As measured, GeSe (Pnma) has a band gap of 1.2 eV (optical). Within HSE06, alpha-GeSe is found to have a calculated VBM–CBM gap of 0.33 eV.

When W5Si3 (I4/mcm) is measured, the band gap is 0 eV (a metal, no gap). Within r²SCAN, D8m W₅Si₃ is found to have a calculated VBM–CBM gap of 0.00 eV.

La₂Be₃SiB₄O₁₄ (space group P1) was studied in r²SCAN, where its calculated VBM–CBM gap equals 4.00 eV.

KBaBiNbO6 (space group F-43m) was studied in r²SCAN, where its calculated VBM–CBM gap equals 0.00 eV.

Within HSE06, CaGeO₃ (space group R3̄) is found to have a calculated VBM–CBM gap of 5.74 eV.

KPrCdS₃ (space group R3m) was studied in HSE06 (remark: 4f levels left out), where its calculated VBM–CBM gap equals 3.07 eV.

CSe₂ (space group Cmce) was studied in HSE06+D3, where its calculated VBM–CBM gap equals 2.60 eV.

As measured, WO3 (P-1) has a band gap of 2.6 eV (δ (triclinic), before transition to ε phase near -40 C). Within r²SCANh, triclinic WO3 (space group P-1) is found to have a calculated VBM–CBM gap of 2.86 eV.